DFT results

According to PET-OMAD-S (machine-learned potential), Hg4SSeTe2 (P3m1, trigonal) (fixed Cd4SSeTe2 cell) has a minimum optical phonon frequency ω_min at the Γ point (imaginary modes negative) of 10.45 cm⁻¹.

According to PET-OMAD-S+D3(BJ) (machine-learned potential), BaSeSO6 (R3, rhombohedral) (-0.8% isotropic strain within the (0001) plane) has a strain-induced change in total energy of 0.023 meV atom⁻¹ and a half-trace of the in-plane stress tensor (compression negative) of -0.066 GPa.

At the r2SCAN+D3(BJ) level, CuI (Cmme) (remark: without LO-TO splitting) shows a highest Γ-point phonon frequency of 244 cm⁻¹. When CuI (F-43m) is measured, the highest zone-centre phonon is 133 cm⁻¹ (single crystal, 80 K, Raman).

According to Stillinger-Weber (force field), the cadmium mercury zinc sulfide CdHg4Zn3S8 (P3m1, trigonal) has a modulus of rigidity (Hill average) of 29.48 GPa, an isotropic Young's modulus in the Voigt–Reuss–Hill (VRH) scheme of 78.84 GPa, a c11 of 125.7 GPa, a c12 of 60.70 GPa, a c13 of 57.04 GPa and a c33 of 125.7 GPa.

At the PBEsol level, chalcopyrite copper gallium telluride shows a volume of 26.8 A^3/atom.

According to r2SCAN, the calcium tin fluoride Ca2SnF8 (C2/m, monoclinic) (shear strain of +0.75% between the [010] and [001] directions) has a minimum optical phonon frequency ω_min at the Γ point (imaginary modes negative) of 109.2 cm⁻¹, an average ε_∞ of 2.166 and a long-wavelength refractive index n_∞ averaged over polarisation directions of 1.472.

At the HSE06 level, Ni2GeO4 (Fd-3m) (-2% biaxial strain in the (001) plane) shows a ρ of 6.184 g/cm^3, a nearest-neighbor distance averaged over all atoms of 1.842 Å, a d_min(Ni–first shell) of 2.028 Å, a distance from nickel to the furthest atom in its first coordination sphere of 2.079 Å and an out-of-plane strain ε_⊥ for the (001) orientation of 1.925 %.

According to r2SCAN0, Zr2N2O (I4/mmm, tetragonal) has a calculated minimum direct energy gap of 4.129 eV.

According to HSE03+SOC, the magnesium platinum silicide MgPt6Si (P4/mmm, tetragonal) has a calculated bandgap energy of 0.00 eV.

At the HSE06 level, Sc2LaSi6 (P6/mmm) (remark: doubtful) shows a D(E) averaged from about 0.2 eV below to about 0.2 eV above E_F of 0.383 states/eV per atom.

At the sX-LDA level, the cesium gold cadmium telluride CsAuCdTe2 (Cmme, orthorhombic) shows a calculated bandgap energy of 2.13 eV.

At the r2SCAN level, hexagonal Ni3Sn (-1.2% uniaxial strain parallel to [1-100]) shows a lattice parameter c of 4.220 Å, a ρ of 9.814 g/cm^3, a nearest-neighbor distance averaged over all atoms of 2.522 Å, a d_min(Sn–first shell) of 2.601 Å, a distance from tin to the furthest atom in its first coordination sphere of 2.635 Å and a mean transverse strain ε_trans of 0.358 %. In the lab, unstrained Ni3Sn (Mg3Cd type (D0_19), low-temperature form, P63/mmc) shows a = 5.293, c = 4.243 Å (Ni-rich limit of homogeneity range).

According to HSE06, the barium lutetium oxide Ba3Lu4O9 (R32, rhombohedral) (shear strain of +5.4% between the [11-20] and [1-100] directions) has a calculated minimum direct energy gap of 4.690 eV. Measurements on unstrained Ba3Lu4O9 (R3) find a band gap of 5.64 eV (powder, diffuse reflectance).

At the PBEsol level, TiMoRu6 intermetallic (P4/mmm, tetragonal) shows a formation enthalpy of -0.09 eV atom⁻¹.

According to HSE06, Na3WO3F3 (R3, rhombohedral) has a calculated bandgap energy of 6.27 eV.

At the LDA level, W2Cu (P-3m1) shows a volume of 14.2 A^3/atom.

According to optB88-vdW, trigonal Se (P3121) (+1.5% uniaxial strain along [1-100], other dimensions held) (remark: doubtful: it relaxed to a cell whose proportions differ from the given one's by over 8%) has a minimum optical phonon frequency ω_min at the Γ point (imaginary modes negative) of 111.8 cm⁻¹.

According to PBEsol, the lanthanum gold silicide LaAuSi (Pmmm, orthorhombic) has a calculated bandgap energy of 0.00 eV.

According to PBEsol+SOC, Be5Hf intermetallic (P6/mmm, hexagonal) has a volume of 10.0 A^3/atom.

At the PET-MAD-S 1.6 (machine-learned potential) level, SrLaAg2Bi2 (P-3m1) (remark: without LO-TO splitting) shows a highest Γ-point phonon frequency of 134 cm⁻¹.

At the MS-B86bl level, Ga3Pt2 intermetallic (P-3m1, trigonal) shows a calculated bandgap energy of 0.00 eV.

At the HSE06 level, GaGe2Sb (I-42d, tetragonal) shows a modulus of rigidity (Hill average) of 40.45 GPa, an isotropic Young's modulus in the Voigt–Reuss–Hill (VRH) scheme of 98.39 GPa, a c11 of 96.43 GPa, a c12 of 39.42 GPa, a c13 of 37.57 GPa and a c33 of 97.94 GPa.

At the LDA level, Nb2TaMo intermetallic (Pmmm, orthorhombic) shows a D(E) averaged from about 0.2 eV below to about 0.2 eV above E_F of 1.075 states/eV per atom and a mean Fermi speed of 5.644 10⁵ m/s.

At the sX-LDA level, Ba2AgSb (Fm-3m) (on the lattice of Ca2AgSb) (remark: doubtful: the gap is so narrow that the bands may be crossed or inverted) shows a calculated minimum direct energy gap of 0.370 eV.

According to r2SCAN+rVV10, Ag2CuZn (P4mm) has a c13 of 118.2 GPa, a c33 of 131.5 GPa, a c44 of 68.85 GPa, a Poisson's ratio from the Hill-averaged bulk and shear moduli of 0.375, a longitudinal acoustic velocity (polycrystalline average) of 4.158 km s⁻¹ and an aggregate shear-wave velocity V_S of 1.858 km s⁻¹.

At the r2SCAN level, the tungsten titanium carbide WTi2C3 (Cm, monoclinic) (fixed WMo2C3 cell) shows a D(E) averaged from about 0.2 eV below to about 0.2 eV above E_F of 0.519 states/eV per atom, a free-carrier plasma energy averaged over all directions of 2.400 eV and a direction-averaged ρλ of 20.52 10⁻¹⁶ Ω m².

At the DD-RSH-CAM level, Rb2Zn2OSe2 (C2/m, monoclinic) shows a calculated bandgap energy of 4.05 eV.

At the SevenNet-l3i5 (machine-learned potential) level, Au4SnGe3As4 (P1) shows a modulus of rigidity (Hill average) of 13.55 GPa, an isotropic Young's modulus in the Voigt–Reuss–Hill (VRH) scheme of 37.00 GPa, a highest Γ-point phonon frequency of the simulation cell of 237.1 cm⁻¹, a mixing enthalpy with respect to C2 AuSnAs and C2 AuGeAs of 3.970 meV atom⁻¹, a Poisson's ratio from the Hill-averaged bulk and shear moduli of 0.366 and a longitudinal acoustic velocity (polycrystalline average) of 2.780 km s⁻¹.

At the MN12-SX level, CaBi intermetallic (P63/mmc, hexagonal) (-1.6% isotropic strain within the (0001) plane) shows a calculated bandgap energy of 0.00 eV.

At the PBEsol level, the barium indium oxide BaIn2O4 (P21/m, monoclinic) shows a static k value of 13.5.

At the HSE06+D3(BJ) level, As2OSe2 (P21, monoclinic) shows an electron effective mass m* of 0.18 m_e.

According to GAM, AgIn3Sb2Te2 (P-4m2) (+2% biaxial strain in the (001) plane) has a minimum optical phonon frequency ω_min at the Γ point (imaginary modes negative) of 29.30 cm⁻¹.